First-principles data

Within vdW-DF-cx, MoS2Se4Ta2 (space group P3m1) is found to have an average volume per atom of 20.9 Å3/atom.

Within r2SCAN, AuCuFrKTe2 (space group P3m1) is found to have an average volume per atom of 33.5 Å3/atom.

Within r2SCAN, BiCs4O5P (space group Cm) is found to have an average volume per atom of 26.0 Å3/atom.

Within MACE-MPA-0 (machine-learned potential), alpha-Ta2C (space group P-3m1) (-1.5% biaxial strain in the (10-10) plane) is found to have an average volume per atom of 13.6 Å3/atom. As measured, unstrained Ta2C (P-3m1) has a volume of 13.77 Å³/atom (293 K, diffraction).

rhombohedral Bi (space group R-3m) was studied in r2SCAN, where its average volume per atom equals 36.7 Å3/atom. When it is measured, the volume is 34.99 Å³/atom (4 K, diffraction).

Within PET-OMat-S (machine-learned potential), GeNi5 (space group C2/m) (+1% biaxial strain in the (100) plane) is found to have an average volume per atom of 11.3 Å3/atom.

HfTiCo2Ge4 (space group P4mm) was studied in MACE-MPA-0 (machine-learned potential), where its average volume per atom equals 15.3 Å3/atom.

CaLiAs (space group P-6m2) was studied in HSE06, where its average volume per atom equals 21.5 Å3/atom.

AsAuZn (space group P63mc) was studied in PET-OMat-S (machine-learned potential), where its average volume per atom equals 21.3 Å3/atom.

Within MS2, As4Sn3 (space group P-43m) (at 1 GPa) is found to have an average volume per atom of 26.6 Å3/atom.

γ-GeTe (space group Pnma) (at 4 GPa) was studied in r2SCAN+rVV10, where its average volume per atom equals 24.6 Å3/atom. In experiments on GeTe (Fm-3m) at ambient pressure, the volume is 27.16 Å³/atom (diffraction).

VMo3Se5Te3 (space group P3m1) was studied in r2SCAN+rVV10, where its average volume per atom equals 22.5 Å3/atom.

Within BEEF-vdW, Ba3GeS4 (space group P4/mmm) is found to have an average volume per atom of 31.1 Å3/atom.

Within r2SCAN, Cd6LaSc (space group P4/mmm) is found to have an average volume per atom of 23.1 Å3/atom.

AuBa2N (space group Cmcm) (+1% biaxial strain in the (001) plane) was studied in MACE-MPA-0 (machine-learned potential), where its average volume per atom equals 29.0 Å3/atom.

Lu3N9OSi5 (space group Pbcm) was studied in HSE06, where its average volume per atom equals 11.6 Å3/atom.

δ-Al3Ni2 was studied in r2SCAN, where its average volume per atom equals 13.5 Å3/atom.

CH4 (space group I-43m) (at 0.5 GPa) was studied in LDA (remark: doubtful: the pseudopotential, basis or grid may have caused an error), where its average volume per atom equals 7.1 Å3/atom.

Within PBEsol, CrP (space group Cmcm) is found to have an average volume per atom of 11.5 Å3/atom. In experiments on CrP (Pnma), the volume is 12.47 Å³/atom (diffraction).

Within r2SCAN, B2Fe2Pt (space group P4/mbm) (remark: doubtful) is found to have an average volume per atom of 10.0 Å3/atom.

Within SevenNet-l3i5+D3(BJ) (machine-learned potential), C16H22Br6F2N2Si (space group P-1) is found to have an average volume per atom of 11.5 Å3/atom.

Within BEEF-vdW, Np (space group P4/nmm) is found to have an average volume per atom of 18.6 Å3/atom. Experimentally, Np (Pnma) has a volume of 19.22 Å³/atom (diffraction).

Li2MgNa2Te4Zn (space group Cm) was studied in PBEsol, where its average volume per atom equals 26.5 Å3/atom.

V2Se (space group P4/nmm) (+1.6% uniaxial strain along [001]) was studied in r2SCAN+D3(BJ), where its average volume per atom equals 15.7 Å3/atom.